Simulation summary

Q: What does DFT-LDA give for Pb7 Se6 Te1 [C2/m, monoclinic]?
A: The lowest optical phonon frequency at Γ (imaginary shown as negative) is 29.85 cm-1.

Q: What does rev-vdW-DF2 give for Bi1 Cl1 Cu1 N1 [R3m, rhombohedral]?
A: The directionally averaged hole effective mass (harmonic mean) is 0.843 m₀.

Task: estimate the HSE06@PBE result for As2 Se3 [C2/m, monoclinic] (+4.5% biaxial strain in the (100) plane, other dimensions held).
Answer: calculated electronic band gap 0.76 eV
Measurements on unstrained As2 Se3 (amorphous) find an optical gap of 1.8 eV (300 K, optical absorption).

Task: estimate the MACE-MPA-0 (machine-learned potential) result for K2NiF4-type Ca2SiO4 [I4/mmm, tetragonal] (+2% biaxial strain in the (110) plane).
Answer: strain energy 9.660 meV per atom and average in-plane stress (tensile positive) 6.756 GPa

Task: estimate the vdW-DF-C09 result for Cd2 S1 Se1 [P4/mmm, tetragonal].
Answer: cell volume per atom 21.3 Å3/atom

Q: What does GGA-PBEsol give for Cd1 O2 Zn1 [R3m, rhombohedral] (-1% biaxial strain in the (0001) plane)?
A: The strain energy is 1.419 meV per atom and the average in-plane stress (tensile positive) is -1.815 GPa.

Q: What does GGA-PBEsol give for Hg1 Te4 Zn3 [Cm, monoclinic]?
A: The density is 6.421 g/cc, the mean nearest-neighbor separation is 2.646 angstrom, the cell parameter a is 16.17 angstrom, the unit-cell parameter b is 4.344 angstrom, the unit cell dimension c is 7.535 angstrom and the conventional unit cell angle β is 117.6 °.

Task: estimate the PET-OMAD-S (machine-learned potential) result for N7 Sc5 Y2 [C2/m, monoclinic].
Answer: bulk modulus 188 GPa

Q: What does DFT-LDA give for KFeSe2 [C2/c] (+0.75% biaxial strain in the (001) plane)?
A: The directionally averaged hole effective mass (harmonic mean) is 0.947 m₀ and the largest atomic spin magnetic moment is 2.942 Bohr magnetons.
In the lab, unstrained KFeSe2 (C2/c) shows an ordered moment of 3 μB (powder, for Fe, neutron diffraction).

Task: estimate the MACE-MPA-0 (machine-learned potential) result for N3 O4 Sc3 Si2 [I-4m2, tetragonal] (at 5 GPa).
Answer: cell volume per atom 9.6 Å3/atom

Task: estimate the GGA-PBE result for As1 In2 P1 [P-4m2, tetragonal].
Answer: lowest optical phonon frequency at Γ (imaginary shown as negative) 57.46 cm-1

Task: estimate the GGA-PBE result for As2 Ni4 Ti1 [P42/mnm, tetragonal] (+1.5% uniaxial strain along [110]).
Answer: mean density of states in a window of roughly ±0.4 eV centred on E_F 0.878 states/eV per atom, strain energy 1.448 meV per atom and uniaxial stress σ (positive in tension) 2.094 GPa

Q: What does PET-OMat-S (machine-learned potential) give for Co2 Ni1 Ru1 Si8 [R3m, rhombohedral]?
A: The lowest optical phonon frequency at Γ (imaginary shown as negative) is 73.72 cm-1.

Task: estimate the GGA-PBEsol result for Mg6 Se1 Te5 [P3m1, trigonal] (remark: doubtful).
Answer: cell volume per atom 32.0 Å3/atom

Q: What does PET-OMAD-S+D3(BJ) (machine-learned potential) give for S2 Se3 Te1 Zn6 [P3m1, trigonal]?
A: The stiffness matrix element C44 is 24.50 GPa, the VRH Poisson's ratio is 0.318, the polycrystalline P-wave velocity is 4.470 km s⁻¹, the v_t (polycrystal) is 2.307 km s⁻¹ and the Debye temperature (elastic) is 276.7 K.

Task: estimate the r²SCAN result for Ca2 Li1 Tl1 [Fm-3m, cubic].
Answer: calculated electronic band gap 0.00 eV